Calculated properties

PBE+D3(BJ) run on Ag4SSe in Amm2, orthorhombic, arsenic incorporated on the sulfur sublattice (As_S), site fraction 1/4 (remark: doubtful: it includes the strain energy of another functional's geometry) finished: substitution energy = 1.5 eV
PBE run on YZnAsO in P4/nmm, neutral O vacancy, 32-atom cell finished: computed widest band gap in the vicinity of the Fermi level = 0.371 eV, computed E_gap (HOMO-LUMO) = 0.371 eV; vs experimental value: undoped YZnAsO (P4/nmm): band gap 1.9 eV (optical)
PBE run on Sc2TaNbO8 in P2, monoclinic finished: B0 = 172 GPa
PBEsol run on TiAl(110) in Pmmm, orthorhombic, slab thickness = 9.5 Å finished: work function = 4.4 eV
r²SCAN+SOC run on TiMoRe2 in Fm-3m, (110) surface, 8.8 Å film finished: work function = 4.8 eV
PBE+D3(BJ) run on Ga8TeSe7 in P3m1, trigonal, neutral missing gallium atom (v_Ga) (site 2 of 8), 48-atom supercell (remark: doubtful) finished: total spin magnetic moment of the cell = 0.370 Bohr magnetons, maximum spin magnetic moment on a single atom = 0.016 Bohr magnetons
PBE run on W2MoSi4Ge2 in C2, monoclinic finished: heat of formation = -0.1 eV/atom
PBEsol+D3 run on Ga4AlSb5 in Cm, neutral Sb vacancy (site 5 of 5), 30-atom cell, from the pure elements (remark: doubtful: it includes the strain energy of another functional's geometry) finished: E_form = 3.6 eV
PBE+D3(BJ) run on BiSbTe3 in Cm, monoclinic, isolated sheet, 2 monolayers finished: cleaving energy = 0.5 J/m²
PET-OMAD-S (machine-learned potential) run on YScN2(110) in P4/mmm, tetragonal, slab thickness = 7.0 Å finished: surface energy = 1.1 J/m²
HSE06 run on GeSi5N8 in Pm finished: computed widest band gap in the vicinity of the Fermi level = 5.521 eV, computed E_gap (HOMO-LUMO) = 5.521 eV
PBEsol+D3 run on Sn2S3Te in P3m1, trigonal finished: DOS within ~0.4 eV of EF = 0.230 states/eV per atom
r²SCAN+rVV10 run on MgTiO3, (0001) thin film, thickness ~9 Å, Ge replacing the outermost Mg atoms finished: VBM depth below vacuum = 6.5 eV
PET-OMat-S+D3(BJ) (machine-learned potential) run on Se in P3121, trigonal finished: GH = 15.01 GPa, VRH-averaged elastic modulus E = 37.57 GPa, elastic modulus C11 = 34.93 GPa, elastic modulus C12 = 10.30 GPa, elastic modulus C13 = 22.41 GPa, elastic modulus C33 = 70.67 GPa; vs experimental value: shear modulus 6.46 GPa (gray), Young's modulus 23.4 GPa (hexagonal, isotropic average from single-crystal elastic constants, ultrasonics), C11 18.7 GPa (hexagonal, single crystal, 300 K), C12 6.6 GPa (at room temperature, on a single crystal), C13 26.2 GPa (hexagonal, single crystal, 300 K), C33 83.6 GPa (single crystal)
PBEsol run on Cd2ZnS2Se(100) in Imm2, orthorhombic, slab thickness = 6.1 Å finished: conduction band minimum below the vacuum level = 4.0 eV
SCAN run on In3PAsSb(010) in Cm, monoclinic, slab thickness = 8.9 Å (remark: doubtful: it includes the strain energy of another functional's geometry) finished: surface energy = 0.5 J/m²